DFT results

Task: estimate the optB88-vdW result for a neutral Pt vacancy in PtCuAl3 (P3m1) (30-atom cell, from the pure elements) (remark: doubtful: it includes the strain energy of another functional's geometry).
Answer: defect formation energy 2.95 eV

Q: What does revTPSS give for the neutral Oᵢ defect in Al₆Fe (Cmcm, #63) (28-atom supercell)?
A: The D(E) averaged from about 0.4 eV below to about 0.4 eV above E_F is 0.354 states/eV per atom.

Task: estimate the PET-MAD-S 1.6 (machine-learned potential) result for chalcopyrite cadmium tin phosphide (I4̄2d, #122).
Answer: c44 36.75 GPa, Poisson's ratio ν_H in the Hill approximation 0.314, longitudinal sound velocity v_l (polycrystalline) 4.489 km/s, shear sound speed (polycrystalline) 2.339 km/s and Debye temperature derived from elastic moduli 264.6 K
In experiments on CdSnP2 (I-42d), the Debye temperature is 264 K (chalcopyrite).

Task: estimate the DFT (PBE) result for the L10 ZnPt (110) surface (P4/mmm, #123) (14.2 Å thin film).
Answer: computed E_gap 0.00 eV

Task: estimate the DFT (PBE) result for the P_Se defect (site 4 of 4) in Mo₄S₃Se₄Te (Pm, #6) (1 out of 8) (remark: doubtful: it includes the strain energy of another functional's geometry).
Answer: ΔE_sub 1.19 eV

Task: estimate the DFT (PBEsol) result for the ordered Hf₀.₅Zr₀.₅Si (010) surface (Pmc2₁, #26) (15.7 Å thin film).
Answer: average nearest-neighbor distance ⟨d_NN⟩ 2.560 Å, height difference between the highest and lowest nuclei in the film 14.67 Å and minimum interatomic distance 2.408 Å

Q: What does PBE+D3(BJ) give for an ultrathin sheet of ScSbSTe₂ (Cm, #8) (thickness 1 layer)?
A: The average electron effective mass is 0.30 m_0.

Q: What does PET-OMat-S (machine-learned potential) give for the (10-10) surface of CSi2 (P-3m1) (11.1 Å film)?
A: The surface energy σ is 1.28 J m-2.

Q: What does DFT-LDA give for the As_Se defect (site 2 of 2) in Pb₃Se₂Te (C2/m, #12) (dopant: As, 12.5%)?
A: The lattice parameter along the a axis is 18.96 Å, the lattice constant b is 4.309 Å, the lattice parameter c is 8.707 Å, the mean dopant-site bond length (CN = 6) is 2.948 Å and the relative change in volume per atom is -1.002 %.

Q: What does DFT (PBEsol) give for NbTaAsP (Imm2, #44)?
A: The formation energy from the elements is -0.86 eV/atom.

Task: estimate the DFT (PBEsol) result for the ordered Sc₀.₅Al₀.₅N (112̄0) surface (P3m1, #156) (5.0 Å thin film).
Answer: surface energy σ 1.72 J m-2

Q: What does PW91 give for antiperovskite rubidium auride oxide (Pm3̄m, #221)?
A: The highest Gamma-point phonon wavenumber of the calculated cell is 157.8 cm^-1.

Task: estimate the DFT (PBE) result for Au substituting for Ru (next to 5 Pd, 3 Re and 4 Ru) in Re2Ru3Pd3 (P-1) (1 in 12).
Answer: lattice parameter along the a axis 2.740 Å, lattice constant b 4.776 Å, lattice parameter c 9.123 Å, mean dopant-site bond length (CN = 12) 2.798 Å and relative change in volume per atom 0.753 %

Q: What does DFT (PBEsol) give for the InSc₂ (112̄0) surface (P6₃/mmc, #194) (10.0 Å thin film)?
A: The D(E) averaged from about 0.2 eV below to about 0.2 eV above E_F is 1.308 states/eV per atom.

Task: estimate the DFT (PBEsol) result for Sn₃TiNa₈O₁₂ (C2, #5) (remark: doubtful).
Answer: harmonic average of the effective mass of holes over crystal directions 5.234 m_0

Task: estimate the AM05 result for dibarium nitride (R3̄m, #166).
Answer: cell volume per atom 32.6 A^3/atom
In experiments on Ba2N (R-3m), the volume is 35.03 Å³/atom (293 K, diffraction).

Task: estimate the hybrid DFT (HSE06) result for the rock-salt potassium chloride (110) surface (20.3 Å thin film).
Answer: computed E_gap 5.56 eV
In experiments on bulk KCl (rocksalt, Fm-3m), the band gap is 8.4 eV.

Task: estimate the PBE+D3(BJ) result for a sheet of Sn2S3Se (Cm) (1 layer) (remark: doubtful).
Answer: CBM depth below vacuum 5.14 eV

Task: estimate the r2SCAN+D3(BJ)-ATM result for a neutral S-on-Al antisite in GaAlS3 (R3c) (40-atom cell, from the pure elements) (remark: doubtful: it includes the strain energy of another functional's geometry).
Answer: defect formation energy 5.57 eV

Q: What does DFT (PBE) give for the (11-20) surface of nickeline (NiAs) (P63/mmc) (9.1 Å film)?
A: The average nearest-neighbor distance ⟨d_NN⟩ is 2.368 Å, the height difference between the highest and lowest nuclei in the film is 7.378 Å and the minimum interatomic distance is 2.301 Å.

Q: What does WC give for the (111) surface of bcc Fe (Im-3m) (4.0 Å film)?
A: The D(E) averaged from about 0.2 eV below to about 0.2 eV above E_F is 1.318 states/eV per atom, the spin polarisation of the electronic states near the Fermi level is 7.19 % and the largest local magnetic moment (spin contribution) is 2.720 μ_B.

Q: What does DFT (PBE) give for Al₈YLa₃ (P4̄m2, #115)?
A: The D(E) averaged from about 0.4 eV below to about 0.4 eV above E_F is 0.575 states/eV per atom and the ΔE_mix vs. Fd3̄m YAl₂ and Fd3̄m LaAl₂ is 11.09 meV atom⁻¹.

Q: What does HSE06@PBE give for an ultrathin sheet of Sn₃S₅Se (Cm, #8) (N = 2 layers) (remark: doubtful)?
A: The VBM depth below vacuum is 6.69 eV.

Task: estimate the optB86b-vdW result for the (111) surface of L12 TiZn3 (Pm-3m) (4.5 Å film).
Answer: WF 4.54 eV